Calculated properties

[optB88-vdW] Cd2Hg2Te3S (P1), -3% uniaxial strain along [001]: calculated VBM–CBM gap = 0.00 eV
[DFT (r2SCAN)] U2RuC2 (I4/mmm): calculated VBM–CBM gap = 0.00 eV
[GW (G0W0 from PBEsol)] 2H-AlP, -2.25% equibiaxial strain in (0001): calculated VBM–CBM gap = 2.63 eV [observed: unstrained AlP (zincblende, F-43m): band gap 2.49 eV (0 K, indirect)]
[HSE06+D3(BJ)] tetragonal SnO: calculated VBM–CBM gap = 0.34 eV [observed: band gap 0.7 eV]
[SOGGA] Ca3SiO (Pnma), external pressure of 1.5 GPa (remark: doubtful): calculated VBM–CBM gap = 0.00 eV [observed: Ca3SiO (Pnma) at ambient pressure: band gap 0.87 eV (powder, diffuse reflectance)]
[DFT (r2SCAN)] Tl3GaAlSb5 (Imm2), +1.6% biaxial strain in the (010) plane, other dimensions held: calculated VBM–CBM gap = 0.00 eV
[SCAN+rVV10] Mo3S2Se4 (Cm): calculated VBM–CBM gap = 0.95 eV
[hybrid DFT (HSE06)] Fe6InGe (P4/mmm), sheared by +3% between the [110] and [001] axes (remark: doubtful: it relaxed to a cell whose proportions differ from the given one's by over 8%): calculated VBM–CBM gap = 0.00 eV
[GAM] MgPbSn2Te4 (Imma), Imma order with 62% unlike pairs (remark: doubtful: so small a gap may close between the k-points): calculated VBM–CBM gap = 0.03 eV
[hybrid DFT (HSE06)] CoCuAs (P4/nmm): calculated VBM–CBM gap = 0.00 eV
[WC] HgSnBi2 (Fm-3m), external pressure of 1.5 GPa: calculated VBM–CBM gap = 0.00 eV
[hybrid DFT (HSE06)] K2ScH5 (P4/mmm), in the unit cell of K2AlH5: calculated VBM–CBM gap = 3.29 eV
[HSE06+D3] ZrTiS4 (P2/m), -1.5% biaxial strain in the (100) plane: calculated VBM–CBM gap = 0.85 eV
[r²SCANh] InS (Pnnm), sheared by +2.25% between the [010] and [100] axes: calculated VBM–CBM gap = 2.29 eV [observed: unstrained InS (orthorhombic, Pnnm): band gap 1.9 eV]
[HSEsol] C12H8N2O4 (P-1), external pressure of 4 GPa: calculated VBM–CBM gap = 3.28 eV
[hybrid DFT (HSE06)] ZrCr3Al2C2 (P3m1): calculated VBM–CBM gap = 0.00 eV
[hybrid DFT (HSE06)] Hf3TaS5Te3 (P3m1): calculated VBM–CBM gap = 0.00 eV
[DFT (r2SCAN)] Ba8InN4 (R-3m): calculated VBM–CBM gap = 0.00 eV
[hybrid DFT (HSE06)] Y2Fe2In (Cmmm), -1.6% equibiaxial strain in (010): calculated VBM–CBM gap = 0.00 eV
[SCAN] NbLi7 (Fm-3m): calculated VBM–CBM gap = 0.00 eV
[hybrid DFT (HSE06)] InSiO3 (P-31m), -3% uniaxial strain along [1-100]: calculated VBM–CBM gap = 3.44 eV
[r²SCAN+D3(BJ)] stibnite Sb2S3, [001] axis strained uniaxially by +0.75%: calculated VBM–CBM gap = 1.48 eV [observed: unstrained Sb2S3 (orthorhombic, Pnma): band gap 1.72 eV (298 K, direct)]
[evGW0@PBEsol] PdTeO3 (P21/m), under biaxial strain of +2% in the (001) plane, other dimensions fixed: calculated VBM–CBM gap = 1.88 eV
[hybrid DFT (HSE06)] TiNbNiSi3 (Amm2): calculated VBM–CBM gap = 0.00 eV